{"formula": "tetragonal WRh3", "sg": "I4/mmm", "xc": "mBEEF", "volume [Å³ per atom]": 13.8, "measured": "WRh3 (P63/mmc): volume = 14.00 Å³/atom (diffraction)"}
{"formula": "monoclinic HfScCu2Si2", "sg": "P2_1/m", "xc": "GGA-PBEsol", "volume [Å³ per atom]": 15.1}
{"formula": "cubic NaBa2O6Br", "sg": "Fm-3m", "xc": "MACE-MPA-0 (machine-learned potential)", "volume [Å³ per atom]": 14.3}
{"formula": "V5Ta3", "sg": "P4/mmm", "xc": "PET-OMAD-S (machine-learned potential)", "volume [Å³ per atom]": 14.7}
{"formula": "cubic CdZrCu4", "sg": "F-43m", "xc": "PET-OMAD-S (machine-learned potential)", "volume [Å³ per atom]": 14.0}
{"formula": "rhombohedral COSe", "sg": "R3m", "case": "biaxial ε_∥ = +4.5%, (10-10) plane", "xc": "HSE06+D3", "volume [Å³ per atom]": 27.4}
{"formula": "Zr2NiGeSi", "sg": "C2/m", "case": "+1.2% biaxial strain in the (001) plane", "xc": "SevenNet-l3i5 (machine-learned potential)", "volume [Å³ per atom]": 16.8}
{"formula": "monoclinic Sr2Zr3O8", "sg": "C2/m", "xc": "GGA-PBEsol", "volume [Å³ per atom]": 15.2}
{"formula": "tetragonal ZrIr", "sg": "P4/mmm", "xc": "HSE", "volume [Å³ per atom]": 17.5, "measured": "ZrIr (Pm-3m): volume = 18.26 Å³/atom (diffraction)"}
{"formula": "Mo2ReS3Se3", "sg": "Cm", "xc": "r2SCAN+D3(BJ)", "volume [Å³ per atom]": 19.2}
{"formula": "tetragonal MoB", "xc": "PET-OMat-S (machine-learned potential)", "volume [Å³ per atom]": 10.4, "measured": "volume = 10.23 Å³/atom (diffraction)"}
{"formula": "RuCo3Ag", "sg": "R3m", "case": "at 4 GPa", "xc": "r²SCAN", "volume [Å³ per atom]": 12.7}
{"formula": "monoclinic MoIrNi", "sg": "P2_1/m", "xc": "HSE", "volume [Å³ per atom]": 13.2}
{"formula": "rhombohedral ordered Mg0.25Hg0.75S0.25Te0.75", "sg": "R3m", "xc": "GGA-PBEsol", "volume [Å³ per atom]": 32.0}
{"formula": "CoInSn", "sg": "F-43m", "xc": "r²SCAN", "volume [Å³ per atom]": 19.3}
{"formula": "tetragonal La2BiAlO6", "sg": "I4/m", "xc": "GGA-PBEsol", "volume [Å³ per atom]": 13.4}
{"formula": "3R-CaGe2", "sg": "R-3m", "xc": "MACE-MPA-0 (machine-learned potential)", "volume [Å³ per atom]": 24.0}
{"formula": "tetragonal ordered Mg0.125Zn0.875Te", "sg": "I-42m", "xc": "PET-OMat-S+D3(BJ) (machine-learned potential)", "volume [Å³ per atom]": 28.8}
{"formula": "tetragonal PtPd2Tl", "sg": "P4/mmm", "xc": "r²SCAN", "volume [Å³ per atom]": 16.7}
{"formula": "rhombohedral Ti2PtNiSi2", "sg": "R3m", "xc": "GGA-PBEsol", "volume [Å³ per atom]": 15.3}
{"formula": "tetragonal Hf3FeNi2", "sg": "P4/mmm", "xc": "GGA-PBEsol", "volume [Å³ per atom]": 15.2}
{"formula": "Mg2MoInO6", "sg": "R3", "case": "-1% biaxial strain in the (0001) plane", "xc": "GGA-PBEsol", "volume [Å³ per atom]": 10.9}
{"formula": "monoclinic La3Si4Sn2", "sg": "C2/m", "xc": "r²SCAN", "volume [Å³ per atom]": 25.0}
{"formula": "orthorhombic Ti2NbMoS8", "sg": "Pmm2", "case": "under uniaxial strain of +2% in the [100] direction", "xc": "r2SCAN+rVV10", "volume [Å³ per atom]": 19.3}
{"formula": "β-SnS", "case": "biaxial ε_∥ = -2%, (010) plane", "xc": "r²SCAN", "volume [Å³ per atom]": 24.0, "measured": "unstrained SnS (Pnma): volume = 24.31 Å³/atom (diffraction)"}
{"formula": "SbAlB2P4", "sg": "P3m1", "xc": "PET-MAD-S 1.6 (machine-learned potential)", "volume [Å³ per atom]": 17.4}
{"formula": "rhombohedral VMoBr6", "sg": "R-3", "xc": "GGA-PBEsol", "volume [Å³ per atom]": 24.9}
{"formula": "C28H14F2N4", "sg": "P-1", "xc": "rVV10", "volume [Å³ per atom]": 10.6}
{"formula": "trigonal ordered CdS0.5Se0.5", "sg": "P3m1", "xc": "Stillinger-Weber (force field)", "volume [Å³ per atom]": 26.2}
{"formula": "bcc V", "case": "biaxial ε_∥ = +1%, (111) plane", "xc": "MACE-MPA-0 (machine-learned potential)", "volume [Å³ per atom]": 13.2, "measured": "unstrained V (Im-3m): volume = 13.85 Å³/atom (300 K, diffraction)"}
{"formula": "rhombohedral Co4PtRh3", "sg": "R3m", "xc": "MACE-MPA-0 (machine-learned potential)", "volume [Å³ per atom]": 13.1}
{"formula": "Na3CrH6", "sg": "C2/m", "case": "-1.5% biaxial strain in the (001) plane", "xc": "GGA-PBEsol", "volume [Å³ per atom]": 10.8}